DFT results

[hybrid DFT (HSE06)] Nb₂Rh₂AsP (P2₁/m): volume = 14.6 Å³/atom
[DFT (r2SCAN)] Zr₂Cu₂GeSiP₂ (P-4m2), neutral antisite Ge on the Si sublattice (Ge_Si), 32-atom cell: density of states within about 0.4 eV of the Fermi level = 0.148 states/eV per atom
[DFT-PBEsol] YNiB₄ (I4/mmm), C incorporated on the B sublattice (C_B) (3-fold site), 1 in 16: density of states within about 0.4 eV of the Fermi level = 0.276 states/eV per atom
[r²SCAN+rVV10] Co₄Pt₅Cu (P4/mmm): density of states within about 0.4 eV of the Fermi level = 0.765 states/eV per atom, spin polarisation near the Fermi level = -57.14 %, largest spin moment on one atom = 2.191 μB
[RPA@r²SCAN] Hf₄N (Cmmm): energy of formation = -0.73 eV/atom
[DFT (r2SCAN)] Fr2PtTe2 (Immm), neutral Fr interstitial, 35-atom cell: largest shift of a host atom = 1.765 Å
[DFT-PBEsol] CuSbSe (P2₁3): density of states within about 0.4 eV of the Fermi level = 0.461 states/eV per atom, shear modulus (Hill average) = 21.43 GPa, Young's modulus (Hill average) = 59.05 GPa, elastic constant C11 = 103.8 GPa, elastic constant C12 = 68.99 GPa, elastic constant C44 = 24.63 GPa
[DFT (LDA)] Rh₄Zn₃Sb (I4/mmm): theoretical band gap = 0.00 eV
[DFT (r2SCAN)] Ni₂AuCu(1 1 0) slab (P4mm), 3.8 Å film (remark: doubtful: it includes the strain energy of another functional's geometry): surface energy = 1.65 J/m2
[vdW-DF-cx] CdTe(1 0 0) slab (P4₂/mnm), 11.9 Å film: electron affinity = 3.98 eV; vs experimental value: CdTe (F-43m): electron affinity = 4.28 eV
[DFT (r2SCAN)] Ca₂TeF₂ (I4/mmm), Na incorporated on the Ca sublattice (Na_Ca), 1 in 10: lattice constant a = 3.936 Å, lattice constant c = 12.65 Å, mean distance from the doped site to its 4 nearest neighbours = 2.358 Å, change in volume per atom = 0.458 %
[DFT (r2SCAN)] SrNiSiN (P4/nmm), (100) surface, 5.6 Å film: theoretical band gap = 0.00 eV
[PBEsol+SOC] Mg₃MnO₄ (Pmmm): largest spin moment on one atom = 4.318 μB, largest orbital moment on one atom, in size = 0.001 μB
[TPSSh] Na4NpO5 (I4/m) (remark: doubtful): theoretical widest gap near the Fermi level = 2.968 eV
[DFT-PBEsol] Hf₃Zr₆Ti₃Fe₂Se₄ (P31m): density of states within about 0.4 eV of the Fermi level = 0.804 states/eV per atom, energy of mixing from Hf3Zr3FeSe2 and Zr3Ti3FeSe2 in the P31m structure = 30.17 meV/atom
[HISS] Ba₄SSe₃(11-20) slab (R-3m), 9.2 Å film: ionization energy = 4.71 eV